Computed values

At the RPBE level, rock-salt YbSe shows a bulk modulus B0 of 43 GPa. Experimentally, YbSe (Fm-3m) has a bulk modulus of 61 GPa (powder, high-pressure X-ray diffraction).